According to r²SCAN+rVV10, Ca$_{2}$GaGeN$_{2}$ (space group P4mm, tetragonal) has an atomic volume of 15.6 Å³/atom. According to the learned potential PET-MAD, at its own relaxed structure and not DFT's, Nb$_{6}$GaTe (space group Pm$\bar{3}$, cubic) has a mean atomic volume of the MLFF-optimized structure of 17.79 Å³/atom, a formation energy from a machine learning potential at its own optimized geometries of -0.280 eV/atom and a ML-potential decomposition energy (negative if stable, all structures relaxed with the same potential) of -5 meV atom⁻¹. According to r²SCAN+rVV10, CaTaVO$_{6}$ (space group P1, triclinic) has a computed E$_{g}$ of 2.85 eV. According to r²SCAN+rVV10, CoTe2 (space group P-3m1) has an atomic volume of 22.5 Å³/atom. Experiment gives CoTe2 (Pnnm) a volume of 21.60 Å³/atom (diffraction). According to DFT (r2SCAN), CaTa$_{2}$H$_{6}$ (space group I4/mmm, tetragonal) has a density of 8.55 g/cm³, an E$_{coh}$ per atom of 3.87 eV/atom and a total density of states (TDOS) at E$_{F}$ of 0.175 per eV per atom. At the DFT (r2SCAN) level, Hf$_{2}$CBi (space group P6$_{3}$/mmc, hexagonal) shows an intrinsic resistivity at 300 K of 18.7 μΩ cm. According to DFT (r2SCAN), ScAgGe (space group P$\bar{6}$2m, hexagonal) has an atomic volume of 18.4 Å³/atom. At the phonons alone in r²SCAN, at 300 K level, LiIr (space group R3m, rhombohedral) shows an electron mean free path λ at 300 K (r2SCAN) of 8.6 nm. At the DFT (r2SCAN) level, RbCaRhH6 (space group F-43m) (remark: without LO-TO splitting) shows a highest-frequency Γ mode without LO–TO splitting of 1897 cm-1. At the r²SCAN+rVV10 level, calcium orthostannate (Ca$_{2}$SnO$_{4}$) (space group Pbam, orthorhombic) shows a total magnetic moment per atom of 0.00 Bohr magnetons per atom. According to DFT (r2SCAN), Li$_{2}$V$_{8}$Au$_{3}$H$_{7}$ (space group I4mm, tetragonal) has a formation energy of -0.23 eV/atom. According to DFT (r2SCAN), Li6Cu8Al15 (space group P-3m1) has a total magnetic moment per atom of 0.00 Bohr magnetons per atom. At the DFT (r2SCAN) level, LiHB$_{2}$O$_{4}$ (space group P1, triclinic) shows a total magnetic moment per atom of 0.00 Bohr magnetons per atom. At the hybrid DFT (HSE06) level, alpha-cadmium diphosphide shows a computed E$_{g}$ of 2.11 eV. Experiment gives CdP2 (P43212) a band gap of 2.02 eV (single crystal, 293 K). At the DFT (r2SCAN) level, Ce2RuN3H (space group Immm) (remark: the magnetic order is undecided) shows a total magnetic moment per atom of 0.05 Bohr magnetons per atom. At the r²SCAN, from the Fermi surface level, LuCoSi (space group Pnma, orthorhombic) shows an average Drude plasma frequency of 2.55 eV. At the DFT (r2SCAN) level, TaNi$_{3}$ (space group Pmmn, orthorhombic) shows an atomic volume of 12.0 Å³/atom. When it is measured, the volume is 12.22 Å³/atom (diffraction). According to r²SCAN+rVV10, NaLaO2 (space group R-3m) has a density of 5.08 g/cm³, an energy relative to competing phases of 45 meV atom⁻¹ and an E$_{coh}$ per atom of 5.64 eV/atom. According to DFT (PBEsol), ordered Hf$_{0.5}$Zr$_{0.5}$N (space group R$\bar{3}$m, rhombohedral) (compare: structure) has a GGA-PBEsol atomic volume of 11.60 Å³/atom and a formation energy calculated with the PBEsol functional of -1.913 eV/atom. According to DD-r²SCANH with spin-orbit coupling, Rb2NaAs (space group Cmcm) has a computed E$_{g}$ of 0.93 eV. At the r²SCAN+rVV10, from the optical spectrum level, CaHf$_{2}$Se$_{4}$ (space group P2/m, monoclinic) shows a Drude plasma frequency of 4.02 eV. According to DFT (r2SCAN), RbSn2(PO4)3 (space group R-3) has a density of 4.17 g/cm³, an energy relative to competing phases of -36 meV atom⁻¹ and an E$_{coh}$ per atom of 5.15 eV/atom. Measurements on it find a density of 4.187 g/cm³ (NASICON type, single crystal, 298 K, X-ray density, single-crystal X-ray diffraction). At the DFT (r2SCAN) level, Pt$_{2}$GaAl$_{2}$ (space group P$\bar{3}$m1, trigonal) shows an atomic volume of 16.1 Å³/atom. According to DFT (r2SCAN), Y$_{3}$Ni$_{3}$C$_{2}$ (space group P$\bar{4}$m2, tetragonal) has an atomic volume of 16.4 Å³/atom.